Calculated properties

According to PBE, ordered PbGe0.6Si0.4 (No. 8) has a formation energy of 0.28 eV/atom.

At the rev-vdW-DF2 level, KLiTe (No. 129) (biaxial ε∥ = -1.5%, (001) plane) shows an electron effective mass of 0.21 m_e.

According to r2SCAN+rVV10, Sn3PtSe8 (No. 164) (biaxial ε∥ = -0.8%, (0001) plane) has a volume of 24.9 Å³/atom.

According to MACE-MPA-0+D3(BJ) (machine-learned potential), GaAl6P7 (No. 160) has a shear modulus (Hill average) of 43.05 GPa, a Young's modulus (Hill average) of 112.8 GPa, an elastic constant C11 of 169.2 GPa, an elastic constant C12 of 70.64 GPa, an elastic constant C13 of 57.58 GPa and an elastic constant C33 of 180.1 GPa.

According to MACE-MPA-0 (machine-learned potential), VMoCSi (No. 156) has a shear modulus (Hill average) of 73.88 GPa, a Young's modulus (Hill average) of 194.4 GPa, an elastic constant C11 of 278.3 GPa, an elastic constant C12 of 129.2 GPa, an elastic constant C13 of 126.6 GPa and an elastic constant C33 of 260.8 GPa.

At the MACE-MPA-0 (machine-learned potential) level, wurtzite zinc sulfide shows a volume of 20.3 Å³/atom. Measurements on it find a volume of 19.81 Å³/atom (diffraction).

According to PBEsol, HfTaGe2 (No. 123) has a lowest optical phonon at the zone centre (negative if imaginary) of 49.26 cm⁻¹.

According to PBE, GeTaCSn (No. 25) (at 20 GPa) has a volume of 16.9 Å³/atom.

At the PET-MAD-S 1.6+D3(BJ) (machine-learned potential) level, WS2 (P63/mmc) (remark: without LO-TO splitting) shows a highest zone-center phonon of 425 cm-1. When it is measured, the highest zone-centre phonon is 438 cm⁻¹ (at 300 K, by infrared reflectance, on a pressed pellet).

At the PBE level, Zr3Si3N8 (P-6) (-1.6% biaxial strain in the (0001) plane) shows a volume of 13.5 Å³/atom.

At the r2SCAN level, LiAg2 (No. 191) shows a volume of 17.6 Å³/atom.

According to PBEsol, Cr2Ni3Zn (No. 123) has a volume of 10.9 Å³/atom.

According to PBE, LaYSc2O6 (No. 155) has an electron effective mass of 0.90 m_e.

At the PBE+U level, V3TlO7 (P21/m) shows a magnetic moment of 0.18 μB/atom.

At the PBE level, Li2CuGe (No. 216) (with the lattice vectors of Li2AuGe) shows a mean distance to the nearest neighbour of 2.708 Å and a mean distance from the Cu site to its 8 nearest neighbours of 2.708 Å.

According to PBE, Sn2Ge3 (R-3m) (-0.8% biaxial strain in the (0001) plane) has a lattice constant a of 4.299 Å, a lattice constant c of 53.28 Å, a density of 5.319 g/cm³, a mean distance to the nearest neighbour of 2.592 Å, a shortest distance from Sn to its first shell of neighbours of 2.654 Å and a longest distance from Sn to its first shell of neighbours of 2.878 Å.

At the PET-OMat-S (machine-learned potential) level, a free-standing 2D crystal of GeSSe shows a formation energy of -0.16 eV/atom.

According to LDA, BiVC2 (No. 186) (biaxial ε∥ = -2.4%, (0001) plane) has a computed smallest direct gap of 0.809 eV.

At the PBE+D3(BJ) level, In2SeS (R3m) shows a lattice constant a of 3.960 Å, a lattice constant c of 24.53 Å, a density of 5.095 g/cm³, a mean distance to the nearest neighbour of 2.598 Å, a shortest distance from In to its first shell of neighbours of 2.555 Å and a longest distance from In to its first shell of neighbours of 2.794 Å.

According to GW (G0W0@PBE), h-BN-type magnesium oxide (at 16 GPa) has a computed band gap of 6.44 eV. Experimentally, MgO (phase not stated) at ambient pressure has a band gap of 7.8 eV (bulk value, approximate).

At the r2SCAN+rVV10 level, Hf3SSe5 (P3m1) (at 4 GPa) (remark: without LO-TO splitting) shows a highest zone-center phonon of 323 cm-1.

According to PBEsol, GaAl4Sb5 (Imm2) (-1% uniaxial strain along [010]) has an electron effective mass of 0.17 m_e.

According to SCAN, CoAg (No. 187) has a density of states within about 0.2 eV of the Fermi level of 0.468 states/eV per atom, a mean Fermi velocity of 5.888 10⁵ m/s, a spin polarisation near the Fermi level of -46.31 % and a largest spin moment on one atom of 2.008 μB.

According to PBEsol, La2Si2O7 (lanthanum disilicate) (No. 11) (biaxial ε∥ = +1%, (001) plane) has a static dielectric constant of 11.4.

According to r2SCAN, SiVN2F2 (No. 6) has a magnetic moment of 0.17 μB/atom.

According to HSE06@PBE, Y6WO12 (No. 148) has a computed band gap of 4.93 eV.

At the MACE-MPA-0 (machine-learned potential) level, Na6S5O (No. 143) (+2% axial strain in the [1-100] direction) shows a volume of 22.8 Å³/atom.

At the PBEsol level, Co3C (tricobalt carbide) (No. 62) (uniaxially strained by -3.6% along [100], zero transverse strain) (remark: doubtful) shows an energy relative to the unstrained cell of 18.05 meV/atom.

According to MACE-MPA-0 (machine-learned potential), RuIr3O8 (No. 148) (biaxial ε∥ = +3%, (11-20) plane) has a volume of 10.5 Å³/atom.

According to MACE-MPA-0+D3(BJ) (machine-learned potential), BaAl2HfO6 (No. 123) (remark: without LO-TO splitting) has a highest zone-center phonon of 859 cm-1.

According to HSE06@PBE, a free-standing 2D crystal of SnSe (tin selenide) has an ionization potential of 4.62 eV.

At the PBEsol level, WVS4 (No. 187) shows a magnetic moment of 0.11 μB/atom.